{"formula": "Co2N", "sg": "Pnnm", "case": "+1.6% biaxial strain in the (001) plane", "xc": "PET-OMAD-S (machine-learned potential)", "E_strained − E_unstrained [meV per atom]": 5.352, "mean biaxial stress (tension positive) [GPa]": 5.992}
{"formula": "AsB4N2P", "sg": "P3m1", "case": "P = 3 GPa", "xc": "rSCAN", "density of electronic states g(E) within roughly 0.2 eV on either side of the Fermi level [states/eV per atom]": 0.053}
{"formula": "BrH2I3Tl2", "sg": "Fmm2", "case": "ε_biax = -0.5% in the (001) plane", "xc": "r²SCAN", "mean atomic volume [Å³ per atom]": 32.5}
{"formula": "AgCu2GaS4", "sg": "I-42m", "xc": "PET-OMat-S (machine-learned potential)", "C44 [GPa]": 23.55, "Poisson's ratio (Voigt–Reuss–Hill average)": 0.386}
{"formula": "Y4Te3S4", "sg": "C2/m", "xc": "PET-MAD-S 1.6 (machine-learned potential)", "mean atomic volume [Å³ per atom]": 27.9}
{"formula": "Ti2WZr", "sg": "Fm-3m", "xc": "MS0", "formation energy from the elements [eV/atom]": 0.15}
{"formula": "β-mercury sulfide", "sg": "F-43m", "case": "under uniaxial strain of +0.5% in the [001] direction", "expt.": "HgS (F-43m): optical gap = 0.54 eV (film, absorption edge from transmission and reflection)", "xc": "HSEsol", "calculated energy gap [eV]": 0.33}
{"formula": "Ni3Sn4", "sg": "C2/m", "case": "at 20 GPa", "expt.": "Ni3Sn4 (C2/m) at ambient pressure: volume = 17.86 Å³/atom (diffraction)", "xc": "DFT-LDA", "mean atomic volume [Å³ per atom]": 15.0}